Simulation summary

When C6MoSi4Zr (Pmm2) is calculated with HSE06, the formation energy per atom is -0.02 eV atom⁻¹. When HfPtZr (P4/nmm) is calculated with MS1, the calculated electronic band gap is 0.00 eV. When CsRbN3I (P4212) is calculated with r²SCAN, the volume is 28.7 Å3/atom. We ran vdW-DF-cx on CrFeMn2Zr2 (C2/m) (remark: doubtful) and found that its calculated electronic band gap is 0.00 eV. When Mg2Cd2HgTe5 (R3m) is calculated with PBEsol, the lowest zone-centre optic mode frequency (negative when imaginary) is 17.85 1/cm. We ran HSE06 on AgCl2Na (P-4m2) and found that its calculated electronic band gap is 3.83 eV. When CsRbHfCl6 (F-43m) is calculated with r2SCAN+D3(BJ)-ATM, the ε_∞ (isotropic average) is 2.826, the static refractive index n(0) averaged over directions is 1.681 and the birefringence Δn (n_e − n_o) is 0.000. When VRuIr2O8 (Immm) is calculated with PET-OMat-S (machine-learned potential), the volume is 10.8 Å3/atom. When AlAs2Ga2N (Cm) is calculated with PBEsol, the volume is 18.1 Å3/atom. When AlLiS2 (P-4m2) is calculated with PBEsol (remark: doubtful), the harmonic average of the effective mass of holes over crystal directions is 1.159 m_0. When Al3NiPtRu (P4mm) is calculated with SOGGA11, the volume is 13.5 Å3/atom. We ran rVV10 on Ba2Br2Te (R-3m) and found that its volume is 41.7 Å3/atom. When AsGa2Sb (P3m1) is calculated with PBEsol (remark: without LO-TO splitting), the highest-frequency Γ mode without LO–TO splitting is 250 1/cm. We ran PBEsol on BaBi2Sr2 (P-3m1) (cell parameters taken from BaSr2Sb2) and found that its calculated smallest direct gap is 0.575 eV. Measurements on unstrained Co0.25Pt0.75 (Pm-3m) find a saturation moment per atom of 0.7 μB. When CoPt3 (C2/m) (+2.4% biaxial strain in the (001) plane) is calculated with PBEsol, the net spin moment is 0.72 μB per atom. When LiYTe2 (P3m1) is calculated with PBEsol (remark: without LO-TO splitting), the highest-frequency Γ mode without LO–TO splitting is 334 1/cm. When Ge5Si3 (R3m) (+2.4% uniaxial strain along [11-20]) is calculated with r²SCAN, the calculated electronic band gap is 0.50 eV. When Mn3Mo (Immm) (-0.8% (001) biaxial strain) is calculated with PBEsol+SOC, the N(E) within ~0.2 eV of E_F is 1.363 states/eV per atom, the maximum local spin moment is 1.520 μ_B and the maximum absolute m_orb over all atomic sites is 0.008 μ_B. When Rb2TlNO4 (Imm2) is calculated with MACE-MPA-0 (machine-learned potential), the formation energy per atom is -0.85 eV atom⁻¹. We ran PET-OMat-S (machine-learned potential) on Al3In3P5Sb (Cm) and found that its arithmetic mean of the Voigt and Reuss shear moduli is 32.90 GPa, its aggregate Young's modulus Y (VRH) is 84.03 GPa, its ν (Hill average) is 0.277, its empirically predicted hardness H_V is 4.968 GPa, its polycrystalline longitudinal elastic wave velocity v_l is 5.233 km s⁻¹ and its isotropic aggregate V_S is 2.906 km s⁻¹. We ran r²SCAN on Cl2F4K2Ti (C2/m) (remark: doubtful) and found that its harmonic average of the effective mass of holes over crystal directions is 5.500 m_0. We ran DD-PBE0 on O4SnZr (I41/amd) and found that its calculated electronic band gap is 4.88 eV. We ran PBEsol on GaIn2N6Sc3 (P3m1) and found that its volume is 14.1 Å3/atom. We ran r²SCAN on TiWSi (Pnma) and found that its mass density is 9.484 g/cc, its nearest-neighbor distance averaged over all atoms is 2.518 Å, its length of lattice vector a is 6.713 Å, its cell length b is 3.362 Å, its cell parameter along the c axis is 8.060 Å and its average distance from the Ti site to its 9 nearest neighbors is 2.788 Å. When BPbTi3 (Pm-3m) is calculated with r²SCAN, the formation energy per atom is -0.42 eV atom⁻¹. We ran CHGNet 0.3.0 (machine-learned potential) on BaSrHf2O6 (R3) and found that its volume is 15.6 Å3/atom. We ran HSE03 on C4HfMoSi2 (P3m1) (-2% (0001) biaxial strain) and found that its volume is 11.9 Å3/atom. When OPb2SnSr (P4/mmm) (cell parameters taken from Ba2SrSnO) is calculated with r²SCAN (remark: doubtful), the N(E) within ~0.2 eV of E_F is 0.255 states/eV per atom. We ran LDA on chalcopyrite-type BeP2Si and found that its formation energy per atom is -0.39 eV atom⁻¹. When Mg4S2SeTe (R3m) is calculated with PBEsol, the incompressibility is 48 GPa. When SSr3Te2 (I4/mmm) is calculated with PBEsol (remark: without LO-TO splitting), the highest-frequency Γ mode without LO–TO splitting is 212 1/cm. We ran rVV10 on As2FeO (Pmc21) (uniaxially strained by -1.2% along [100]) and found that its volume is 19.4 Å3/atom.